Within DFT (LDA), GaAlCu2STe3 (P1) is found to have a volume of 24.0 Å3/atom.

Within r²SCAN+rVV10, cadmium(II) sulfide (P3_221) (remark: doubtful) is found to have a volume of 20.0 Å3/atom. In experiments on CdS (F-43m), the volume is 24.81 Å³/atom (diffraction).

Within DFT-HSE06, HgMn2SeTe2 (Cm) (remark: not the ground state) is found to have a volume of 31.3 Å3/atom.

In2K3Br5 (I4/mmm) was studied in DFT-PBEsol, where its volume equals 34.6 Å3/atom.

Within r²SCAN-L, CuMnN (P4/nmm) (at 12 GPa) is found to have a volume of 9.5 Å3/atom.

CaWS4 (I41/a) was studied in DFT-r2SCAN, where its volume equals 24.4 Å3/atom.

Within DFT-PBEsol, Sc3ZnIn3Si2 (P-62m) is found to have a volume of 19.2 Å3/atom.

Within DFT-HSE06, RuLa2LiO6 (C2/m) (remark: not the ground state) is found to have a volume of 12.1 Å3/atom. In the lab, RuLa2LiO6 (P21/c) shows a volume of 12.20 Å³/atom (diffraction).